Calculated properties

A 2D sheet of BiSb3Se3Te3 was studied in PBEsol, where its lattice parameter a equals 4.137 angstrom, its unit-cell parameter b equals 7.168 angstrom, its average nearest-neighbor distance equals 2.852 angstrom and its distance between the outermost atomic planes equals 7.344 angstrom. Mg3Zn4O7 (R3m, #160) (+2% equibiaxial strain in (11-20)) was studied in PBE, where its lattice parameter a equals 3.305 angstrom, its unit cell dimension c equals 57.05 angstrom, its ρ_calc equals 4.197 g/cm^3, its average nearest-neighbor distance equals 2.011 angstrom, its distance from zinc to the closest atom in its first coordination shell equals 2.015 angstrom and its distance from Zn to its farthest first-shell neighbor equals 2.031 angstrom. NiCuAl2 (P4/mmm) was studied in PBE, where its lattice parameter a equals 2.928 angstrom, its unit cell dimension c equals 5.917 angstrom, its ρ_calc equals 5.768 g/cm^3, its average nearest-neighbor distance equals 2.526 angstrom, its distance from aluminum to the closest atom in its first coordination shell equals 2.506 angstrom and its distance from Al to its farthest first-shell neighbor equals 3.094 angstrom. When NbPO5 (Pnma) is measured, a = 11.304, b = 5.316, c = 6.64 Å (diffraction, on the paper's own axes). β-NbPO5 (Pnma, #62) (uniaxial strain ε = -1% along [100]) was studied in PBEsol, where its lattice parameter a equals 11.22 angstrom, its unit-cell parameter b equals 5.385 angstrom, its unit cell dimension c equals 6.758 angstrom, its ρ_calc equals 3.315 g/cm^3, its average nearest-neighbor distance equals 1.634 angstrom and its distance from phosphorus to the closest atom in its first coordination shell equals 1.526 angstrom. Measurements on ZrSe2 (P-3m1) find a density of 5.47 g/cm³. Within r²SCAN+D3(BJ), ZrSe2 (P2_1/c, #14) is found to have a lattice parameter a of 6.375 angstrom, a unit-cell parameter b of 6.723 angstrom, a unit cell dimension c of 6.581 angstrom, a ρ_calc of 5.938 g/cm^3, an average nearest-neighbor distance of 2.670 angstrom and a ∠(a, c) of the conventional cell of 98.81 degrees. Within r²SCAN, GaAl6P7 (Cm, #8) (-3% equibiaxial strain in (010)) is found to have a lattice parameter a of 16.36 angstrom, a unit-cell parameter b of 3.952 angstrom, a unit cell dimension c of 9.196 angstrom, a ρ_calc of 2.701 g/cm^3, an average nearest-neighbor distance of 2.325 angstrom and a distance from gallium to the closest atom in its first coordination shell of 2.324 angstrom. As measured, unstrained SiO2 (quartz, P3121) has a = 4.91, c = 5.394 Å. As measured, unstrained SiO2 (α-quartz (low quartz), P3121) has a density of 2.65 g/cm³. quartz (SiO2) (P3_221, #154) (uniaxial strain ε = -1.2% along [0001]) was studied in PBEsol, where its lattice parameter a equals 4.967 angstrom, its unit cell dimension c equals 5.387 angstrom, its ρ_calc equals 2.600 g/cm^3, its average nearest-neighbor distance equals 1.620 angstrom, its distance from silicon to the closest atom in its first coordination shell equals 1.620 angstrom and its distance from Si to its farthest first-shell neighbor equals 1.624 angstrom. When BaCo2As2 (I4/mmm) is measured, a = 3.957, c = 12.67 Å (ThCr2Si2-type body-centred tetragonal, diffraction). BaCo2As2 (I4/mmm, #139) was studied in PBEsol, where its lattice parameter a equals 3.821 angstrom, its unit cell dimension c equals 12.77 angstrom, its ρ_calc equals 7.214 g/cm^3, its average nearest-neighbor distance equals 2.500 angstrom, its distance from cobalt to the closest atom in its first coordination shell equals 2.297 angstrom and its distance from Co to its farthest first-shell neighbor equals 2.297 angstrom. B2Nb2SO7 (Cm, #8) was studied in PBEsol, where its lattice parameter a equals 8.623 angstrom, its unit-cell parameter b equals 6.259 angstrom, its unit cell dimension c equals 5.602 angstrom, its ρ_calc equals 4.865 g/cm^3, its average nearest-neighbor distance equals 1.599 angstrom and its ∠(a, c) of the conventional cell equals 127.5 degrees. Zn2NCl (P3m1, #156) (+1% equibiaxial strain in (0001)) was studied in PBE+D3(BJ), where its lattice parameter a equals 3.478 angstrom, its unit cell dimension c equals 6.435 angstrom, its ρ_calc equals 4.439 g/cm^3, its average nearest-neighbor distance equals 2.061 angstrom, its distance from chlorine to the closest atom in its first coordination shell equals 2.451 angstrom and its distance from Cl to its farthest first-shell neighbor equals 2.451 angstrom. Cs4HfSnCl12 (R-3m) (+3% biaxial strain in the (10-10) plane) was studied in PBEsol, where its lattice parameter a equals 7.263 angstrom, its unit cell dimension c equals 36.87 angstrom, its ρ_calc equals 3.623 g/cm^3, its average nearest-neighbor distance equals 2.709 angstrom, its distance from tin to the closest atom in its first coordination shell equals 2.446 angstrom and its distance from Sn to its farthest first-shell neighbor equals 2.456 angstrom. Experiment gives LiNbO3 (R3c) a = 5.148, c = 13.848 Å (powder XRD) and a density of 4.7 g/cm³ (point group 3m, single crystal). ferroelectric LiNbO3 (R3c, #161) was studied in PBE, where its lattice parameter a equals 5.190 angstrom, its unit cell dimension c equals 14.02 angstrom, its ρ_calc equals 4.506 g/cm^3, its average nearest-neighbor distance equals 1.924 angstrom, its distance from lithium to the closest atom in its first coordination shell equals 2.084 angstrom and its distance from Li to its farthest first-shell neighbor equals 2.266 angstrom. Within PBEsol, NaLiNb2O6 (R3, #146) (uniaxial strain ε = -1% along [0001]) is found to have a lattice parameter a of 5.349 angstrom, a unit cell dimension c of 13.66 angstrom, a ρ_calc of 4.588 g/cm^3, an average nearest-neighbor distance of 1.959 angstrom, a distance from oxygen to the closest atom in its first coordination shell of 1.885 angstrom and a distance from O to its farthest first-shell neighbor of 2.292 angstrom. YSc2In2N5 (R3m, #160) was studied in LDA, where its lattice parameter a equals 3.257 angstrom, its unit cell dimension c equals 39.39 angstrom, its ρ_calc equals 6.587 g/cm^3, its average nearest-neighbor distance equals 2.276 angstrom, its distance from indium to the closest atom in its first coordination shell equals 2.295 angstrom and its distance from In to its farthest first-shell neighbor equals 2.317 angstrom. Cd4Hg2SeS5 (P3m1, #156) was studied in PBEsol, where its lattice parameter a equals 4.161 angstrom, its unit cell dimension c equals 20.37 angstrom, its ρ_calc equals 5.925 g/cm^3, its average nearest-neighbor distance equals 2.537 angstrom, its distance from mercury to the closest atom in its first coordination shell equals 2.543 angstrom and its distance from Hg to its farthest first-shell neighbor equals 2.548 angstrom. Within PBE, CaCo2Si3 (P6/mmm, #191) is found to have a lattice parameter a of 8.812 angstrom and a unit cell dimension c of 3.772 angstrom. Within PBEsol, MnFe3 (R-3m) is found to have a lattice parameter a of 7.888 angstrom, a unit cell dimension c of 2.389 angstrom, a ρ_calc of 8.611 g/cm^3 and an average nearest-neighbor distance of 2.389 angstrom. Within PBEsol, Cd2OS (P3m1, #156) (+2.4% equibiaxial strain in (0001)) is found to have a lattice parameter a of 3.923 angstrom, a unit cell dimension c of 6.149 angstrom, a ρ_calc of 5.530 g/cm^3, an average nearest-neighbor distance of 2.284 angstrom, a distance from cadmium to the closest atom in its first coordination shell of 2.179 angstrom and a distance from Cd to its farthest first-shell neighbor of 2.525 angstrom. As measured, unstrained GeSb4Te7 (hexagonal, P-3m1) has a = 4.21, c = 23.65 Å. As measured, unstrained GeSb4Te7 (trigonal, P-3m1) has a density of 6.503 g/cm³ (calculated from lattice parameters). Within rev-vdW-DF2, trigonal GeSb4Te7 (-1% equibiaxial strain in (0001)) is found to have a lattice parameter a of 4.267 angstrom, a unit cell dimension c of 23.85 angstrom, a ρ_calc of 6.415 g/cm^3, an average nearest-neighbor distance of 3.023 angstrom, a distance from antimony to the closest atom in its first coordination shell of 3.014 angstrom and a distance from Sb to its farthest first-shell neighbor of 3.187 angstrom. SnSi2O6 (C222, #21) (at p = 4 GPa) was studied in PBE, where its lattice parameter a equals 5.228 angstrom, its unit-cell parameter b equals 9.296 angstrom, its ρ_calc equals 3.152 g/cm^3 and its average nearest-neighbor distance equals 1.657 angstrom. Experimentally, TiSe2 (P-3m1) has a = 3.533 Å and a density of 5.26 g/cm³ (hexagonal). 1T-TiSe2 was studied in PBE+D3(BJ), where its lattice parameter a equals 3.482 angstrom, its unit cell dimension c equals 5.857 angstrom, its ρ_calc equals 5.559 g/cm^3, its average nearest-neighbor distance equals 2.541 angstrom, its distance from selenium to the closest atom in its first coordination shell equals 2.541 angstrom and its distance from Se to its farthest first-shell neighbor equals 2.541 angstrom. Pb2ZrTaO6 (P4/mmm, #123) (-0.75% equibiaxial strain in (001)) was studied in r²SCAN, where its lattice parameter a equals 5.777 angstrom, its unit cell dimension c equals 4.128 angstrom, its ρ_calc equals 9.431 g/cm^3, its average nearest-neighbor distance equals 2.190 angstrom, its distance from oxygen to the closest atom in its first coordination shell equals 1.986 angstrom and its distance from O to its farthest first-shell neighbor equals 2.100 angstrom. Within PBE, Ta3Al5 (Pmmm, #47) (-1% equibiaxial strain in (001)) is found to have a lattice parameter a of 3.838 angstrom, a unit-cell parameter b of 4.036 angstrom, a unit cell dimension c of 8.384 angstrom, a ρ_calc of 8.666 g/cm^3, an average nearest-neighbor distance of 2.766 angstrom and a distance from aluminum to the closest atom in its first coordination shell of 2.733 angstrom. Within PBE, SnSi3O8 (Immm) is found to have a lattice parameter a of 5.688 angstrom, a unit-cell parameter b of 6.116 angstrom, a unit cell dimension c of 6.329 angstrom, a ρ_calc of 4.992 g/cm^3 and an average nearest-neighbor distance of 1.813 angstrom.